formula	symmetry	system	theory	remark	result	experiment
Al2 P1 Sb1	P-4m2, no. 115	-	r2SCAN+rVV10	-	constant-volume specific heat capacity at 298 K 0.420 J/g·K	-
NaCl-type lanthanum monoantimonide	-	-	r2SCAN+rVV10	-	volume per atom 34.8 Å³ per atom	volume 33.93 Å³/atom (diffraction)
Ta1 W1	Fd-3m, no. 227	-	PBEsol + spin-orbit coupling	-	Fermi-surface rms of the electron group velocity 0.70 ×10⁶ m/s; ħω_ln 15 meV; Allen–Dynes root-mean-square phonon frequency ω2 18 meV; λ⟨(ħω)²⟩ 110 meV²; λ-weighted median phonon energy 18 meV; ħω_max 25 meV	-
F7 Hf1 La1	P2₁, no. 4	-	r2SCAN	-	maximum clamped-film piezoelectric constant e31,f 0.12 C/m2; maximum energy harvesting figure of merit 0.21 GPa	-
silver chromium dioxide (AgCrO₂)	P2/c, no. 13	at 300 K	r2SCAN+U	-	median MFP of heat-carrying phonons 51 nm; median heat-carrier speed 4.0 km s⁻¹; median relaxation time of heat-carrying phonons 13 ps	-
A15 V₃Co	-	-	r2SCAN	-	average vibrational frequency of the vanadium atoms 242 cm⁻¹; average vibrational frequency of the cobalt atoms 211 cm⁻¹	-
Tl3Ga9O2S13	P-6	-	r2SCAN	-	maximum Pockels coefficient r_max 3.31 pm/V; largest EO figure of merit n³r 42.3 pm/V; maximum n³r/ε with ε along the applied field 1.96 pm/V	-
potassium tetrachloridoferrate(III) (KFeCl₄)	Pnna, no. 52	-	r2SCAN+U+rVV10 and HSE06	-	frequency of the strongest IR mode 371 cm⁻¹; absolute infrared intensity of the most intense band 201 km/mol; sum of IR intensities 748 km/mol; highest polar LO phonon frequency 408 cm⁻¹	-
Ge1 N2 Sr1	C2/c, no. 15	-	r2SCAN	without LO-TO splitting	maximum zone-center phonon frequency (no LO-TO splitting) 779 cm⁻¹	-
pyrite-type SiN₂	-	-	r2SCAN	-	hole effective mass in the Fröhlich model 0.92 m0; Frohlich mass (electron) 0.72 m0	-
Ca1 Se3 Sr2	Immm, no. 71	-	r2SCAN and r2SCAN+rVV10	-	highest polar LO phonon frequency 236 cm⁻¹	-
Cd1 Ge2 Tm2	P4/mbm, no. 127	-	HSE06	-	carrier concentration n = p in the undoped material at 300 K 1.3e+21 cm⁻³; carrier concentration n = p in the undoped material at 600 K 1.4e+21 cm⁻³; carrier concentration n = p in the undoped material at 900 K 1.4e+21 cm⁻³	-
Hf3 Ni4 Sb4	I-42m, no. 121	p-type conduction	r2SCAN + spin-orbit coupling	The undoped crystal's own electrons and holes change the coefficient by 10 μV/K or more up to 10¹⁸ per cm³ at 600 K and up to 10¹⁹ at 900 K, and the second set's often at heavier doping and lower temperature too. Those values, of which some even have their sign reversed, hang on the gap, and on giving electrons and holes the same relaxation time. HSE06 gives these bands a gap of 0.84 eV	absolute Seebeck coefficient S(T = 600 K) at doping level N = 1e+18 cm⁻³ 679 uV/K; absolute Seebeck coefficient S(T = 600 K) at doping level N = 1e+19 cm⁻³ 530 uV/K; absolute Seebeck coefficient S(T = 600 K) at doping level N = 1e+20 cm⁻³ 333 uV/K; absolute Seebeck coefficient S(T = 600 K) at doping level N = 1e+21 cm⁻³ 145 uV/K	-
Cd1 Ge1 In2 N4	I-42m, no. 121	p-type conduction	HSE06 + spin-orbit coupling	-	absolute Seebeck coefficient S(T = 600 K) at doping level N = 1e+18 cm⁻³ 760 uV/K; absolute Seebeck coefficient S(T = 600 K) at doping level N = 1e+19 cm⁻³ 562 uV/K; absolute Seebeck coefficient S(T = 600 K) at doping level N = 1e+20 cm⁻³ 369 uV/K; absolute Seebeck coefficient S(T = 600 K) at doping level N = 1e+21 cm⁻³ 192 uV/K	-
Er3 Pr1 S6	P2₁/m, no. 11	-	r2SCAN	-	highest phonon frequency ω_max 352 cm⁻¹; frequency of the uppermost LO branch as q → 0 352 cm⁻¹; mean phonon frequency 185 cm⁻¹; Debye temperature from the mean phonon frequency 356 K; largest gap in the vibrational density of states (VDOS) 8 cm⁻¹; zero-point vibrational energy (ZPVE) 34.5 meV/atom	-
Cu1 S1 Sc1 Sr1 Te2	Cmcm, no. 63	p-type conduction	HSE06 + spin-orbit coupling	-	absolute Seebeck coefficient S(T = 900 K) at doping level N = 1e+18 cm⁻³ 553 uV/K; absolute Seebeck coefficient S(T = 900 K) at doping level N = 1e+19 cm⁻³ 398 uV/K; absolute Seebeck coefficient S(T = 900 K) at doping level N = 1e+20 cm⁻³ 217 uV/K; absolute Seebeck coefficient S(T = 900 K) at doping level N = 1e+21 cm⁻³ 76 uV/K	-
calcium monoaluminate (CaAl₂O₄)	P6₃, no. 173	at 600 K	r2SCAN	-	50% thermal conductivity accumulation frequency 76 cm⁻¹; 90% thermal conductivity accumulation frequency 426 cm⁻¹	-
Cd1 Mg1 S2	Cm, no. 8	at 300 K	r2SCAN	-	median MFP of heat-carrying phonons 130 nm; median heat-carrier speed 2.4 km s⁻¹; median relaxation time of heat-carrying phonons 58 ps	-
K2 S7 Sb4	C2/c, no. 15	-	r2SCAN+rVV10	-	volume per atom 26.9 Å³ per atom	volume 27.20 Å³/atom (diffraction)
dimagnesium tricarbide (Mg₂C₃)	C2/m, no. 12	p-type conduction	r2SCAN + spin-orbit coupling	-	absolute Seebeck coefficient S(T = 600 K) at doping level N = 1e+18 cm⁻³ 694 uV/K; absolute Seebeck coefficient S(T = 600 K) at doping level N = 1e+19 cm⁻³ 496 uV/K; absolute Seebeck coefficient S(T = 600 K) at doping level N = 1e+20 cm⁻³ 304 uV/K; absolute Seebeck coefficient S(T = 600 K) at doping level N = 1e+21 cm⁻³ 159 uV/K	-
La2 S5 Sn1 Zn1	Cmc2₁, no. 36	n-type conduction	r2SCAN + spin-orbit coupling	The undoped crystal's own electrons and holes change the coefficient by 10 μV/K or more up to 10¹⁹ per cm³ at 900 K, and the second set's often at heavier doping and lower temperature too. Those values hang on the gap, and on giving electrons and holes the same relaxation time. r2SCAN usually makes a gap too narrow. HSE06 gives these bands a gap of 1.09 eV	(PF/τ)_max (300 K) 5.0 ×10¹⁰ W/(m K² s); (PF/τ)_max (600 K) 12 ×10¹⁰ W/(m K² s); (PF/τ)_max (900 K) 17 ×10¹⁰ W/(m K² s)	-
Al1 B6 O18 Sr6 Y1	R-3, no. 148	at 300 K	r2SCAN	-	lattice thermal conductivity (kL) 2.4 W/(m K); isotopically pure lattice thermal conductivity 2.4 W/(m K); polycrystalline lattice thermal conductivity (100 nm grain size) 1.9 W/(m K); lattice thermal diffusivity 1.1 mm²/s; constant-volume volumetric heat capacity ρc_v 2.29 MJ/(m³ K); specific-heat-weighted anharmonic phonon linewidth in percent of frequency 2.3	-
O1 Se1 Sr1 Zn1	P6₃mc, no. 186	-	r2SCAN	-	powder d_eff 2.64 pm/V; maximum SHG coefficient d for parallel pump and harmonic polarizations 5.35 pm/V; Miller's delta 0.048 pm/V	-
WSeS	P-3m1	holes	r2SCAN + spin-orbit coupling	The undoped crystal's own electrons and holes change the coefficient by 10 μV/K or more up to 10¹⁸ per cm³ at 900 K, and the second set's often at heavier doping and lower temperature too. Those values hang on the gap, and on giving electrons and holes the same relaxation time. r2SCAN usually makes a gap too narrow. HSE06 gives these bands a gap of 1.33 eV	highest power factor normalised by the relaxation time at 600 K with a Seebeck coefficient of magnitude no less than 100 microvolts per K 8.6 ×10¹⁰ W/(m K² s); highest power factor normalised by the relaxation time at 900 K with a Seebeck coefficient of magnitude no less than 100 microvolts per K 16 ×10¹⁰ W/(m K² s)	-
Sr5OSe4	I4	-	r2SCAN+rVV10	-	constant-volume specific heat capacity at 298 K 0.311 J/g·K	-
Ca1 Se2 Te2 Y2	P2/m, no. 10	at 300 K	r2SCAN+rVV10	-	lattice thermal conductivity (kL) 4.3 W/(m K); isotopically pure lattice thermal conductivity 4.4 W/(m K); polycrystalline lattice thermal conductivity (100 nm grain size) 3.0 W/(m K); lattice thermal diffusivity 3.3 mm²/s; constant-volume volumetric heat capacity ρc_v 1.28 MJ/(m³ K); specific-heat-weighted anharmonic phonon linewidth in percent of frequency 1.1	-
scandium oxysulphide (Sc₂O₂S)	P-3m1, no. 164	p-type conduction	HSE06 + spin-orbit coupling	-	(PF/τ)_max (300 K) 15 ×10¹⁰ W/(m K² s); (PF/τ)_max (600 K) 34 ×10¹⁰ W/(m K² s); (PF/τ)_max (900 K) 51 ×10¹⁰ W/(m K² s)	-
Cl6 Ir1 K1 Mg1	P-31c, no. 163	at 300 K	r2SCAN+rVV10	-	cubic anharmonic force as a percentage of the harmonic force at classical thermal displacements 19; 4ph percentage of the scattering rate of heat-carrying modes 12; coherence contribution to lattice thermal conductivity in percent 15	-
Ag3 Ge3 P6 Sn2	I-43m, no. 217	-	r2SCAN + spin-orbit coupling	The undoped crystal's own electrons and holes change the coefficient by 10 μV/K or more up to 10¹⁸ per cm³ at 300 K, up to 10²⁰ at 600 K and up to 10²⁰ at 900 K, and the second set's often at heavier doping and lower temperature too. Those values, of which some even have their sign reversed, hang on the gap, and on giving electrons and holes the same relaxation time. r2SCAN usually makes a gap too narrow. HSE06 gives these bands a gap of 0.49 eV	300 K thermoelectric power (TEP) without doping -246 uV/K; 600 K thermoelectric power (TEP) without doping -109 uV/K; 900 K thermoelectric power (TEP) without doping -69 uV/K	-
O5 Si1 V2	Fddd, no. 70	at 300 K	r2SCAN+U	-	lattice thermal conductivity (kL) 13 W/(m K); isotopically pure lattice thermal conductivity 13 W/(m K); polycrystalline lattice thermal conductivity (100 nm grain size) 9.7 W/(m K); lattice thermal diffusivity 5.2 mm²/s; constant-volume volumetric heat capacity ρc_v 2.53 MJ/(m³ K); specific-heat-weighted anharmonic phonon linewidth in percent of frequency 1.4	-
ThAs2	Pnma	-	r2SCAN + spin-orbit coupling	The undoped crystal's own electrons and holes change the coefficient by 10 μV/K or more up to 10²⁰ per cm³ at 300 K, up to 10²⁰ at 600 K and up to 10²⁰ at 900 K, and the second set's often at heavier doping and lower temperature too. Those values hang on the overlap, and on giving electrons and holes the same relaxation time. r2SCAN can close a real gap. HSE06 gives these bands no gap	undoped electrical conductivity over relaxation time along the c axis at 300 K 5.5 ×10¹⁸ per Ω m s; undoped electrical conductivity over relaxation time along the c axis at 600 K 8.1 ×10¹⁸ per Ω m s; undoped electrical conductivity over relaxation time along the c axis at 900 K 12 ×10¹⁸ per Ω m s	-
Ag1 Au1 Te1	C2/m, no. 12	-	HSE06 + spin-orbit coupling	-	intrinsic conductivity normalised by the scattering time τ along the axis of highest σ at 300 K 98 ×10¹⁸ per Ω m s; intrinsic conductivity normalised by the scattering time τ along the axis of highest σ at 600 K 99 ×10¹⁸ per Ω m s; intrinsic conductivity normalised by the scattering time τ along the axis of highest σ at 900 K 100 ×10¹⁸ per Ω m s; undoped σ/τ along the second-best conducting axis at 300 K 71 ×10¹⁸ per Ω m s; undoped σ/τ along the second-best conducting axis at 600 K 72 ×10¹⁸ per Ω m s; undoped σ/τ along the second-best conducting axis at 900 K 73 ×10¹⁸ per Ω m s	-